PBEsol run on Hf2VRu [P4/mmm] (remark: not the ground state; without LO-TO splitting) finished: highest-frequency Γ mode without LO–TO splitting = 235 cm⁻¹
PET-OMat-S (machine-learned potential) run on ordered Sn0.4Ge0.6 [R3m] (remark: without LO-TO splitting) finished: highest-frequency Γ mode without LO–TO splitting = 252 cm⁻¹
MACE-MPA-0 (machine-learned potential) run on MoMnIr2 [P4/mmm] (remark: without LO-TO splitting) finished: highest-frequency Γ mode without LO–TO splitting = 199 cm⁻¹
PET-OMAD-S (machine-learned potential) run on Ta2V2C3 [R3m] (remark: without LO-TO splitting) finished: highest-frequency Γ mode without LO–TO splitting = 713 cm⁻¹
PET-MAD-S 1.6 (machine-learned potential) run on Cs3RbK2As2 [P3m1] (remark: without LO-TO splitting) finished: highest-frequency Γ mode without LO–TO splitting = 122 cm⁻¹
PET-OMat-S (machine-learned potential) run on HgCdSeTe [R3m], in the unit cell of HgMgSeTe (remark: without LO-TO splitting) finished: highest-frequency Γ mode without LO–TO splitting = 172 cm⁻¹
EAM (force field) run on Ta3Cu5 [P4/mmm] (remark: without LO-TO splitting) finished: highest-frequency Γ mode without LO–TO splitting = 254 cm⁻¹
PBEsol+D3(BJ) run on Ba2SrS3 [P-3m1] (remark: without LO-TO splitting) finished: highest-frequency Γ mode without LO–TO splitting = 260 cm⁻¹
r2SCAN run on Pd2NiSn [P4/mmm] (remark: without LO-TO splitting) finished: highest-frequency Γ mode without LO–TO splitting = 217 cm⁻¹
PET-OMat-S (machine-learned potential) run on MnZnF4 [C2/c] (remark: without LO-TO splitting) finished: highest-frequency Γ mode without LO–TO splitting = 468 cm⁻¹
r2SCAN run on IrAlF6 [R-3] (remark: without LO-TO splitting) finished: highest-frequency Γ mode without LO–TO splitting = 675 cm⁻¹
PET-OMat-S (machine-learned potential) run on Ti8Ni3Ag [P4/mmm] (remark: without LO-TO splitting) finished: highest-frequency Γ mode without LO–TO splitting = 305 cm⁻¹
r2SCAN run on Co2NiPd [P4/nmm] (remark: without LO-TO splitting) finished: highest-frequency Γ mode without LO–TO splitting = 273 cm⁻¹
PET-OMat-S (machine-learned potential) run on Ba3Pb2Si2 [Immm] (remark: without LO-TO splitting) finished: highest-frequency Γ mode without LO–TO splitting = 348 cm⁻¹
PBEsol run on TiNbZn4 [F-43m] (remark: without LO-TO splitting) finished: highest-frequency Γ mode without LO–TO splitting = 341 cm⁻¹
PET-OMat-S (machine-learned potential) run on RbAgCu2H4 [F-43m] (remark: without LO-TO splitting) finished: highest-frequency Γ mode without LO–TO splitting = 1908 cm⁻¹
PET-OMat-S (machine-learned potential) run on Y8AsP3Sb4 [I4/mmm] (remark: without LO-TO splitting) finished: highest-frequency Γ mode without LO–TO splitting = 227 cm⁻¹
SevenNet-0 (machine-learned potential) run on ReFe2Al [F-43m] (remark: without LO-TO splitting) finished: highest-frequency Γ mode without LO–TO splitting = 357 cm⁻¹
PET-OMAD-S (machine-learned potential) run on Ta3Sb4 [I4/mmm] (remark: without LO-TO splitting) finished: highest-frequency Γ mode without LO–TO splitting = 187 cm⁻¹
PBEsol run on Mg4LaIn3 [P4/mmm] (remark: without LO-TO splitting) finished: highest-frequency Γ mode without LO–TO splitting = 244 cm⁻¹
PBEsol run on Rh4CoAl5 [P4/mmm] (remark: without LO-TO splitting) finished: highest-frequency Γ mode without LO–TO splitting = 421 cm⁻¹
MACE-MPA-0 (machine-learned potential) run on TiW2TaCo8 [P3m1] (remark: without LO-TO splitting) finished: highest-frequency Γ mode without LO–TO splitting = 336 cm⁻¹
MACE-MPA-0 (machine-learned potential) run on CaBi2O6 [P-31m] (remark: without LO-TO splitting) finished: highest-frequency Γ mode without LO–TO splitting = 567 cm⁻¹
PBEsol run on Ba5Sn [P4/mmm] (remark: without LO-TO splitting) finished: highest-frequency Γ mode without LO–TO splitting = 118 cm⁻¹
PBEsol run on ZrIrSb [P-62m] (remark: without LO-TO splitting) finished: highest-frequency Γ mode without LO–TO splitting = 218 cm⁻¹
MACE-MPA-0 (machine-learned potential) run on Ca2IrAlO6 [C2/m] (remark: without LO-TO splitting) finished: highest-frequency Γ mode without LO–TO splitting = 704 cm⁻¹
PET-OMat-S (machine-learned potential) run on RuNiAg2Al6 [Amm2] (remark: without LO-TO splitting) finished: highest-frequency Γ mode without LO–TO splitting = 334 cm⁻¹
r2SCAN+D4 run on Cs2UO2Cl4 [C2/m], +2.25% biaxial strain in the (001) plane (remark: without LO-TO splitting) finished: highest-frequency Γ mode without LO–TO splitting = 912 cm⁻¹; vs experiment: unstrained Cs2UO2Cl4 (C2/m): highest zone-centre phonon 922 cm⁻¹ (infrared spectroscopy)
SevenNet-0 (machine-learned potential) run on LaNi2Al2 [P4/nmm] (remark: without LO-TO splitting) finished: highest-frequency Γ mode without LO–TO splitting = 322 cm⁻¹
HSE06 run on Ti8Ru3Ag [P4/mmm] (remark: without LO-TO splitting) finished: highest-frequency Γ mode without LO–TO splitting = 359 cm⁻¹
LDA run on RhGe2 [Fm-3m] (remark: without LO-TO splitting) finished: highest-frequency Γ mode without LO–TO splitting = 190 cm⁻¹
r2SCAN+D4 run on lithium nitride (Li3N) [P6/mmm], +2% (0001) biaxial strain, out-of-plane dimension fixed (remark: without LO-TO splitting) finished: highest-frequency Γ mode without LO–TO splitting = 694 cm⁻¹